{"formula": "Zr5Ti7O24", "sg": "Pc", "xc": "DFT (r2SCAN)", "magnetization M [μ_B/atom]": 0.0}
{"formula": "rhombohedral Al8C3N4", "sg": "R-3m, rhombohedral", "case": "ISPIN = 1", "xc": "DFT (r2SCAN)", "V/N [Å^3/atom]": 11, "experimental value": "Al8C3N4 (R3m): volume 10.93 Å³/atom (diffraction)"}
{"formula": "CoIr2Zn", "sg": "P-6m2", "xc": "DFT (r2SCAN)", "V/N [Å^3/atom]": 13}
{"formula": "Mg7Cd8SnSi16P32", "sg": "P-4", "xc": "r2SCANh", "magnetization M [μ_B/atom]": 0.0}
{"formula": "rhombohedral Al4RhF15 (11-20)", "sg": "R-3c, rhombohedral", "xc": "DFT (r2SCAN)", "adsorption energy (Ead) of an intact CH4 molecule with the exchange-correlation functional employed [eV]": -1.10}
{"formula": "orthorhombic MgRh2IrSnGe (111)", "sg": "Pnma, orthorhombic", "xc": "DFT (r2SCAN)", "electron work function [eV]": 4.3}
{"formula": "KAgSe", "sg": "P63/mmc", "xc": "hybrid DFT (HSE06)", "computed smallest direct gap [eV]": 1.06, "bandgap calculated with spin–orbit coupling (SOC) [eV]": 1.01}
{"formula": "MnGeO4", "sg": "P42/m", "xc": "DFT (r2SCAN)", "density ρ [g/cc]": 4.70, "energy relative to competing phases [meV per atom]": 44, "atomization energy per atom [eV per atom]": 4.95}
{"formula": "cubic ordered Mg0.25Hg0.75Se (100)", "sg": "P-43m, cubic", "xc": "DFT (r2SCAN)", "surface energy γ [J m⁻²]": 0.2}
{"formula": "trigonal NiTc2O8", "sg": "P-3c1, trigonal", "xc": "r2SCAN+U", "elastic shear modulus [GPa]": 13, "Young's modulus E [GPa]": 30}
{"formula": "tetragonal La4Zn2O", "sg": "I4/mmm, tetragonal", "xc": "DFT (r2SCAN)", "ΔHf [eV per atom]": -1.0}
{"formula": "monoclinic ZnSc4Ga2GeS12", "sg": "P21, monoclinic", "xc": "DFT (r2SCAN)", "B0 [GPa]": 36}
{"formula": "trigonal Li2Mg3Al2Te2Se5", "sg": "P-3m1, trigonal", "xc": "DFT (r2SCAN)", "B0 [GPa]": 33}
{"formula": "Lu2Mg2Rh3Te8", "sg": "R-3m", "xc": "rev-vdW-DF2", "V/N [Å^3/atom]": 26}
{"formula": "rhombohedral Sr2YN2", "sg": "R-3m, rhombohedral", "xc": "r2SCAN+rVV10", "ΔHf [eV per atom]": -1.2}
{"formula": "Ni3GaSi5", "sg": "Imm2", "xc": "DFT (r2SCAN)", "density ρ [g/cc]": 5.42, "energy relative to competing phases [meV per atom]": -11, "atomization energy per atom [eV per atom]": 4.84, "density of states at the Fermi energy [per eV per atom]": 0.16}
{"formula": "hexagonal YInO3", "sg": "P63cm, hexagonal", "xc": "DFT (r2SCAN)", "magnetization M [μ_B/atom]": 0.0}
{"formula": "NaGa3Te5", "sg": "P213", "xc": "hybrid DFT (HSE06)", "computed smallest direct gap [eV]": 1.78}
{"formula": "tetragonal InBrF2", "sg": "I41/amd, tetragonal", "xc": "hybrid DFT (HSE06)", "computed smallest direct gap [eV]": 4.26}
{"formula": "orthorhombic KBaB6Se (100)", "sg": "C2221, orthorhombic", "xc": "DFT (r2SCAN)", "surface energy γ [J m⁻²]": 0.2}
{"formula": "MnTi3O8", "sg": "P2/m", "xc": "r2SCAN+U", "maximum magnetic moment on an individual atom [μB]": 2.62, "saturation magnetic polarisation Js [T]": 0.00, "ferromagnetic stabilization energy relative to the lowest competing magnetic order [meV per magnetic atom]": -2}
{"formula": "orthorhombic CdGeN2", "sg": "Pna21, orthorhombic", "xc": "G0W0 with spin-orbit coupling", "computed band-gap energy [eV]": 2.3}
{"formula": "BaSr3Bi2O", "sg": "I4mm", "xc": "hybrid DFT (HSE06)", "computed smallest direct gap [eV]": 1.25}
{"formula": "spinel MnCr2O4 (311)", "xc": "DFT (r2SCAN)", "remark": "on (311), next to Cr", "DFT-r2SCAN energy of side-by-side H2 dissociation products [eV]": -0.64}